DFT-PBEsol run on TiSiC2 (space group P3m1) finished: lowest optical phonon at the zone centre (negative if imaginary) = 200.4 cm⁻¹
DFT-PBEsol run on tetragonal Ni2YSi2 (space group I4/mmm), (001)-plane biaxial strain: +2.25% finished: lattice constant a = 4.013 Å, lattice constant c = 9.262 Å, density = 5.843 g/cm³, mean distance to the nearest neighbour = 2.448 Å, shortest distance from Si to its first shell of neighbours = 2.294 Å, longest distance from Si to its first shell of neighbours = 2.408 Å; vs experiment: unstrained Ni2YSi2 (I4/mmm): a = 3.959, c = 9.55 Å (diffraction)
DFT-PBEsol run on orthorhombic HgZnAu2Ca3Sr3 (space group Amm2), (001)-plane biaxial strain: -1.2% finished: volume = 29.6 Å³/atom
DFT-PBEsol run on cubic perovskite HfSrO3, under 4 GPa (remark: doubtful) finished: hole mass (harmonic mean over directions) = 1.218 m_e
DFT-PBEsol run on rhombohedral Co4GeSi3 (space group R3), uniaxially strained by +1% along [0001] finished: volume = 11.0 Å³/atom
DFT-PBE run on orthorhombic Zn3CdSe4 (space group Pmm2), (100)-plane biaxial strain: +2.4% finished: lattice constant a = 4.054 Å, lattice constant b = 8.485 Å, lattice constant c = 6.002 Å, density = 5.022 g/cm³, mean distance to the nearest neighbour = 2.533 Å, shortest distance from Zn to its first shell of neighbours = 2.505 Å
SevenNet-l3i5 (machine-learned potential) run on tetragonal Ga4Sb3Bi (space group P-4m2) finished: shear modulus (Hill average) = 16.03 GPa, Young's modulus (Hill average) = 39.44 GPa, elastic constant C11 = 46.03 GPa, elastic constant C12 = 9.21 GPa, elastic constant C13 = 16.94 GPa, elastic constant C33 = 41.42 GPa
DFT-PBEsol run on orthorhombic Ni12PtFeMn2 (space group Pmmm), (010)-plane biaxial strain: +2% finished: net moment = 1.06 μB/atom
DFT-PBEsol run on Ga2In2SSe3, sheet, +1.5% equibiaxial in-plane strain finished: mean electron mass = 0.19 m_e
HSEsol run on monoclinic Al3In4ScN8 (space group Pm) finished: calculated band gap = 2.07 eV
DFT-PBEsol run on tetragonal HfAl2PbO6 (space group P4/mmm), lattice fixed to that of BaAl2HfO6 finished: mean electron mass = 0.46 m_e
DFT-r2SCAN run on hexagonal Nb3C2 (space group P63/mmc) finished: calculated band gap = 0.00 eV
DFT-PBEsol run on monoclinic GeHf3O8 (space group P2/m) finished: mean distance from the Hf site to its 6 nearest neighbours = 2.078 Å
DFT-PBEsol run on orthorhombic TiZrHf2O8 (space group C222) finished: mean electron mass = 0.85 m_e
PET-OMat-S (machine-learned potential) run on orthorhombic Cu2HfZr (space group Pmma) (remark: without LO-TO splitting) finished: top optical phonon = 225 cm-1
r²SCAN+D3(BJ)-ATM run on K2TaNbO6 (space group Fm-3m) finished: volume = 12.7 Å³/atom